Computed values

| crystal | symmetry | case | functional | result | observed |
|---|---|---|---|---|---|
| Fe5Mn7Ge6 | Amm2, no. 38 | - | r²SCAN | bulk modulus B0 140 GPa | - |
| Zr2KRb2I7 | C2/c, no. 15 | - | r2SCAN+rVV10 | D_calc 4.49 g/cm3; E_hull (compound itself excluded from the hull) 41 meV/atom; crystal binding energy relative to isolated atoms 3.39 eV per atom | - |
| AcLa2S4 | Cmcm, no. 63 | - | GGA-PBEsol | bulk modulus B0 70 GPa | - |
| AlCo16Nb16Ge12Si3 | I-43m, no. 217 | (211) face, no spin | r²SCAN | specific surface energy 2.72 J m-2 | - |
| ThAl2SrO6 | Cmcm, no. 63 | - | PBE0 | theoretical Eg 6.53 eV | - |
| ZrBeTe | Cmcm, no. 63 | - | r2SCAN+rVV10 | bulk modulus B0 51 GPa | - |
| SrIn2As2 | P63/mmc | - | r2SCAN+rVV10 | formation energy from the elements -0.80 eV per atom | - |
| RuPd2Al2Pb | P4/mmm | - | r²SCAN | formation energy from the elements -0.62 eV per atom | - |
| CrAl3O6 | P21/m, no. 11 | - | r2SCAN+U | bulk modulus B0 200 GPa | - |
| NaCsSe2 | P63/mmc, no. 194 | - | r2SCAN+rVV10 | mean atomic volume 35.1 Å³/atom | - |
| Sn7Te8 | P4/mmm, no. 123 | - | r2SCAN+rVV10 | bulk modulus B0 44 GPa | - |
| C15 W2Hf | Fd-3m, no. 227 | - | r²SCAN | mean atomic volume 18.2 Å³/atom | volume 18.28 Å³/atom (diffraction) |
| Hg2Ag2Zr15Sb | P42/m, no. 84 | - | r2SCAN+rVV10 | bulk modulus B0 112 GPa | - |
| PtCs2Te2S | P-1, no. 2 | - | r2SCAN's bands and phonons, by Fröhlich's formula | Fröhlich coupling constant α of the more strongly coupled carrier (r2SCAN phonons) 3.1 | - |
| Pt4Ir4Rb4Ge3SiAs4 | P4mm, no. 99 | - | r²SCAN | formation energy from the elements -0.52 eV per atom | - |
| Sn2Pd | Fm-3m, no. 225 | - | GGA-PBEsol | bulk modulus B0 93 GPa | - |